Within BEEF-vdW, In<sub>3</sub>Pb in Pm-3m, #221 (remark: doubtful) is found to have a mean density of states in a window of roughly ±0.2 eV centred on E<sub>F</sub> of 0.404 states/eV per atom and a mean Fermi speed of 10.44 10⁵ m/s.
Within r²SCAN, NbCoIrSi2 in I-4m2 is found to have a formation energy of -0.54 eV atom⁻¹.
CaCo<sub>3</sub>B in Pm-3m, #221 was studied in r²SCAN (remark: doubtful: the cell's symmetry or starting geometry may have kept it from a lower structure), where its mass per unit volume equals 5.807 g/cc, its avg. NN distance r<sub>NN</sub> equals 2.178 Å, its unit cell dimension a equals 4.023 Å and its average first-shell bond length around the Co site equals 2.012 Å.
TaAu in Cmmm, #65 was studied in GGA-PBEsol, where its theoretical electronic band gap equals 0.00 eV.
Sn<sub>2</sub>TaNbO<sub>7</sub> in Cm, #8 (+1% uniaxial strain along [001]) was studied in r²SCAN (remark: without LO-TO splitting), where its highest phonon wavenumber at q = 0 (without LO–TO splitting) equals 837 cm^-1.
Within rVV10, Ni4TeS3 in Pm (+1.5% uniaxial strain along [100]) is found to have an average volume per atom of 18.1 Å3/atom.
Ti<sub>5</sub>Mo in P-3m1, #164 was studied in SevenNet-0 (machine-learned potential), where its formation energy equals -0.14 eV atom⁻¹.
Within r²SCAN+D3(BJ)-ATM, YScCu<sub>2</sub>O<sub>2</sub>Te<sub>2</sub> in P4mm, #99 (on the lattice of YScCu2O2Se2) is found to have a theoretical electronic band gap of 1.07 eV.
delafossite PdCoO2 in R-3m was studied in r²SCAN (remark: without LO-TO splitting), where its highest phonon wavenumber at q = 0 (without LO–TO splitting) equals 714 cm^-1. As measured, it has a highest zone-centre phonon of 730 cm⁻¹ (delafossite, single crystal).
In<sub>3</sub>Al<sub>4</sub>P<sub>3</sub>As<sub>4</sub> in R3m, #160 was studied in GGA-PBEsol, where its theoretical minimum direct band gap equals 0.836 eV.
NaBrF<sub>2</sub> in P6<sub>3</sub>/mmc, #194 (-1.5% uniaxial strain along [0001]) was studied in r²SCAN, where its average lateral strain equals 0.622 %.
CaLiIn<sub>5</sub> in P4/mmm, #123 was studied in HSE, where its mean density of states in a window of roughly ±0.2 eV centred on E<sub>F</sub> equals 0.396 states/eV per atom.